1. magnesiochromite (magnesium chromite): PBE+D3 cell parameter a 8.334 angstrom [experiment: a = 8.305 Å (spinel)]
2. NaCl-type ytterbium arsenide: BLYP formation energy -1.11 eV per atom [experiment: formation enthalpy -61.8 kcal/mol, or -1.34 eV/atom (NaCl structure)]
3. farringtonite magnesium phosphate: DFT-HSE06 volume per atom 12.3 Å^3/atom [experiment: volume 12.18 Å³/atom (diffraction)]
4. rhombohedral praseodymium aluminate: DFT (LDA) polycrystalline shear modulus G 118 GPa, aggregate Young's modulus 299 GPa, Poisson's ratio (polycrystalline average) 0.268, elastic stiffness c11 367 GPa, elastic stiffness c12 157 GPa, elastic stiffness c13 113 GPa